PBEsol+DMFT gives a (10-10) slab of CrRu2 (space group P6_3/mmc, #194) (thickness t = 10.7 Å) a calculated band-gap energy of 0.00 eV. DFT-HSE06 gives a (001) slab of Ba2Li3N4Ta (space group C2/c, #15) (thickness t = 4.8 Å) a calculated band-gap energy of 1.88 eV. HISS+SOC predicts that Al5As4Ga3Sb4 (space group Cm, #8) has a calculated band-gap energy of 0.81 eV. HSE06+D3(BJ) predicts that a nanosheet of UO2F2 (uranyl difluoride) (space group R-3m, #166) (layer count 4) has a calculated band-gap energy of 5.01 eV. HSE12s predicts that SnV7 (space group I4/mmm, #139) has a calculated band-gap energy of 0.00 eV. HSE06+D3(BJ) gives S3SeTi2 (space group Pm, #6) (remark: doubtful) a calculated band-gap energy of 0.28 eV. DFT-HSE06 gives a (110) slab of Ge2STe (space group P2_1/m, #11) (thickness t = 16.4 Å) a calculated band-gap energy of 0.96 eV. DFT-HSE06 predicts that Co2Ga4IrNi (space group R-3m, #166) has a calculated band-gap energy of 0.00 eV. HSE12 gives a (110) slab of MoNbW2 (space group F-43m, #216) (thickness t = 9.0 Å) a calculated band-gap energy of 0.00 eV. DFT-PBEsol gives BrI2La (space group P2_1/m, #11) a calculated band-gap energy of 2.31 eV. DFT-HSE06 predicts that a (010) slab of As2GaIn (space group Pmc2_1, #26) (thickness t = 7.2 Å) has a calculated band-gap energy of 1.61 eV. When bulk Ga0.5In0.5As (alloy, F-43m) is measured, the band gap is 0.75 eV. vdW-DF-C09 gives CrSb3Se8 (space group R-3m, #166) a calculated band-gap energy of 0.00 eV. DFT-PBEsol predicts that a (100) slab of C2GeSi (space group Ama2, #40) (thickness t = 13.2 Å) (remark: doubtful: the cells may differ in a second way, such as a distortion that only some of them made, so their differences needn't come from the stated change) has a calculated band-gap energy of 0.00 eV. DFT-HSE06 gives a (100) slab of MoPd2 (space group Cmcm, #63) (thickness t = 16.4 Å) a calculated band-gap energy of 0.00 eV. PBEsol+DMFT gives the (110) surface of Mn2IrSi (space group F-43m) (6.1 Å film) a calculated band-gap energy of 0.00 eV. HISS gives a (001)-oriented film of AuBiO2 (thickness t ≈ 12 Å (ordered-cell indices), Sb substitution at the outermost Bi sites) a calculated band-gap energy of 2.62 eV. HISS predicts that TaWN2 (space group Cmc21) has a calculated band-gap energy of 0.00 eV. PBEsol+DMFT predicts that the (010) surface of Co3PdNi (space group Cmcm) (11.2 Å film) has a calculated band-gap energy of 0.00 eV. HSE12 predicts that a (11-20) slab of AgCl (silver(I) chloride) (space group R3m, #160) (thickness t = 10.4 Å) has a calculated band-gap energy of 3.25 eV. In experiments on bulk AgCl (phase not stated), the band gap is 3.2 eV (50 K). DFT-HSE06 gives a (11-20) slab of Nb2Ru (space group P-3m1, #164) (thickness t = 6.7 Å) a calculated band-gap energy of 0.00 eV. DFT-PBEsol predicts that Po3SSr4 (space group Pm-3m, #221) has a calculated band-gap energy of 1.56 eV. DFT-r2SCAN predicts that the (10-11) surface of IrCo (space group P-3m1) (6.6 Å film) has a calculated band-gap energy of 0.00 eV. PBEsol+DMFT predicts that CrRe4Si3 (space group I4/mcm, #140) has a calculated band-gap energy of 0.00 eV. DFT-HSE06 predicts that LiAlO2 (space group I41/amd) has a calculated band-gap energy of 8.13 eV. DFT-HSE06 predicts that a (001) slab of Ba3Ga2Si4 (space group C2/m, #12) (thickness t = 8.8 Å) has a calculated band-gap energy of 0.00 eV. HSE06+D3 gives a nanosheet of TiS2 (titanium(IV) sulfide) (space group P6_3mc, #186) (layer count 5) a calculated band-gap energy of 0.49 eV. In experiments on TiS2 (P-3m1), the band gap is 1.0 eV (film, 1 layer, ARPES). HSE06+D3(BJ) gives WS2 (space group Pmn21) a calculated band-gap energy of 0.00 eV. Experiment gives WS2 (layer-type, P63/mmc) a band gap of 1.35 eV. PBEsol+D3(BJ) predicts that AlKS2 (space group C2/c, #15) has a calculated band-gap energy of 3.59 eV. DFT-HSE06 predicts that a (0001)-oriented film of Mo2Ti3 (around 9 Å thick, {111} surface in the parent cubic setting) has a calculated band-gap energy of 0.00 eV. r²SCAN+D3(BJ) gives a (100) slab of AlCaMgPt2 (space group I-4m2, #119) (thickness t = 6.1 Å) a calculated band-gap energy of 0.00 eV. DFT-r2SCAN predicts that Na2BrCl (space group P4/mmm) has a calculated band-gap energy of 5.49 eV. HSE06@PBE predicts that Al6As5P (space group Cm) has a calculated band-gap energy of 2.09 eV.